{"formula": "tetragonal Cu₅Zn₂Ge (114)", "sg": "I4/mmm", "xc": "DFT-r2SCAN", "surface energy [J/m²]": 1.11}
{"formula": "ilmenite-type magnesium metagermanate", "sg": "R3̄", "xc": "r2SCANh", "calculated least direct gap [eV]": 6.06, "density [g/cm³]": 5.01, "energy above competing phases [meV/atom]": 9, "observed": "density = 4.97 g/cm³ (ilmenite); MgGeO3 (Pbca): optical gap = 5.68 eV (polycrystal, 295 K, diffuse reflectance)"}
{"formula": "rhombohedral Mg₂ScCr₃S₈", "sg": "R3̄m", "xc": "DFT-HSE06", "calculated band gap [eV]": 2.64}
{"formula": "Th2NiIr", "sg": "P21/m", "xc": "DFT-r2SCAN", "bulk modulus [GPa]": 118}
{"formula": "Sr3SiO", "sg": "Pnma", "xc": "DFT-r2SCAN", "lattice thermal conductivity along a at 300 K by the Boltzmann equation in r2SCAN [W/(m K)]": 2.59, "lattice thermal conductivity along b at 300 K by the Boltzmann equation in r2SCAN [W/(m K)]": 2.75, "lattice thermal conductivity along c at 300 K by the Boltzmann equation in r2SCAN [W/(m K)]": 2.67, "free path beyond which half of the heat is carried at 300 K by the Boltzmann equation in r2SCAN [nm]": 7.8, "mean lattice thermal conductivity with one isotope of each element at 300 K by the Boltzmann equation in r2SCAN [W/(m K)]": 2.69, "share of the heat-carrying phonons' scattering that is by four-phonon collisions at 300 K by the Boltzmann equation in r2SCAN [%]": 13.0}
{"formula": "T2-Nb₅SiB₂ (213)", "xc": "DFT-r2SCAN", "surface energy [J/m²]": 2.88}
{"formula": "ZnAl2GeN4", "sg": "I-42m", "xc": "r2SCAN+rVV10", "density [g/cm³]": 4.77, "energy above competing phases [meV/atom]": 9, "cohesive energy [eV/atom]": 5.08}
{"formula": "tetragonal Ag₂BeSnS₄", "sg": "I4̄", "case": "carriers: electrons", "xc": "a thermal average over PBEsol's bands (fitted to HSE06's)", "electrons' conductivity mass [mₑ]": 0.25}
{"formula": "monoclinic Cu₂CdSnSe₂S₂", "sg": "C2", "xc": "DFT-r2SCAN", "electron-phonon coupling λ with 0.1 holes per atom in r2SCAN": 0.21, "logarithmic mean energy of the phonons that couple with 0.1 holes per atom in r2SCAN [meV]": 11.8, "superconducting temperature by anisotropic theory with 0.1 holes per atom in r2SCAN [K]": 0.0, "superconducting temperature with 0.1 holes per atom in r2SCAN [K]": 0.0}
{"formula": "wurtzite-derived Zn₂PN₃ (100)", "xc": "DFT-r2SCAN", "ionization potential [eV]": 5.32}
{"formula": "tetragonal Cu₂BeSiTe₄", "sg": "I4̄2m", "xc": "r2SCAN with independent particles and HSE06's gap", "spread of the onset of absorption between polarisations [eV]": 0.26, "electronic permittivity by independent particles": 9.67, "limiting solar efficiency of a film 500 nm thick [%]": 20.5, "absorption coefficient at 589 nm [per μm]": 10.25}
{"formula": "orthorhombic ZrTiPd (011)", "sg": "Amm2", "xc": "DFT-r2SCAN", "surface energy [J/m²]": 1.79}
{"formula": "NpBi3", "sg": "Pm-3m", "xc": "DFT-r2SCAN", "formation energy [eV per atom]": -0.33}
{"formula": "cubic iron monogermanide", "xc": "DFT-PBEsol", "net magnetic moment [μB per atom]": 0.51, "observed": "saturation moment per atom = 0.5 μB (cubic B20)"}
{"formula": "orthorhombic MnV₂O₅", "sg": "Cmcm", "case": "temperature: 300", "xc": "Boltzmann equation in r2SCAN+U", "remark": "without scattering by spins", "mean lattice thermal conductivity in r2SCAN+U at 300 K [W/(m K)]": 4.18, "lattice thermal conductivity in its worst direction at 300 K by the Boltzmann equation in r2SCAN+U [W/(m K)]": 2.97, "ratio of the best direction's lattice thermal conductivity to the worst's at 300 K by the Boltzmann equation in r2SCAN+U": 1.78}
{"formula": "Sc6GeSe5", "sg": "Pmmm", "xc": "DFT-r2SCAN", "volume [Å³ per atom]": 20.5}
{"formula": "hexagonal LuAuO₂ (101̄0)", "sg": "P6₃/mmc", "xc": "DFT-r2SCAN", "ionization potential [eV]": 5.49}
{"formula": "orthorhombic MgBe₂Te₃", "sg": "Imm2", "xc": "DFT-PBEsol", "shear modulus [GPa]": 25, "Young's modulus [GPa]": 65}
{"formula": "tetragonal Ba₂HfS₄ (001)", "sg": "I4/mmm", "xc": "r2SCAN+rVV10", "surface energy [J/m²]": 0.49}
{"formula": "PbPtTe", "sg": "P213", "case": "element: Te", "xc": "PBEsol, harmonic", "lowest optical phonon at Γ (negative if imaginary) by PBEsol [cm⁻¹]": 54, "highest phonon at Γ without the LO shift by PBEsol [cm⁻¹]": 167, "lowest phonon among the waves that double the cell (negative if imaginary) by PBEsol [cm⁻¹]": 39, "most imaginary phonon (negative, or 0 if there is none) by PBEsol [cm⁻¹]": 0, "top of the phonon spectrum by PBEsol [cm⁻¹]": 167, "mean phonon frequency by PBEsol [cm⁻¹]": 109}
{"formula": "monoclinic Ti₃Nb₂Mo", "sg": "P2₁/m", "xc": "DFT-r2SCAN", "spin polarisation of the current, negative for the minority spin [%]": 0.00, "lowest plasma frequency of any direction [eV]": 3.13, "highest plasma frequency of any direction [eV]": 4.14, "resistivity times mean free path [10⁻¹⁶ Ω m²]": 12.4, "resistivity times mean free path, along the best axis [10⁻¹⁶ Ω m²]": 9.4, "resistivity times mean free path, along the worst axis [10⁻¹⁶ Ω m²]": 16.0}
{"formula": "ZrMo2O8", "sg": "C2/c", "xc": "r2SCAN+rVV10, without spin-orbit coupling, over all directions", "mean electron effective mass [electron masses]": 2.08}
{"formula": "monoclinic Fe₂P₃O₁₀ (010)", "sg": "P2₁/m", "xc": "r2SCAN+U", "ionization potential [eV]": 6.16}
{"formula": "InSeCl", "sg": "Pmmn", "xc": "HSE06+D3", "net magnetic moment [μB per atom]": 0.00}